Task: estimate the r2SCAN+rVV10 result for TlAuI2 in I-42m.
Answer: compression modulus 18 GPa

Q: What does r2SCAN+U give for LiV2OF7 in Imm2?
A: The mass density is 3.32 g/cm3 and the signed distance to the hull of all other phases (positive above) is 67 meV/atom.

Q: What does HSE give for Rb2TlInTe4 in I-42m?
A: The computed Eg (direct) is 1.56 eV.

Q: What does r2SCAN+U give for LiFe2F6 in C2/m?
A: The volume per atom is 11.4 Å3/atom.
Experimentally, LiFe2F6 (P42nm) has a volume of 11.34 Å³/atom (diffraction).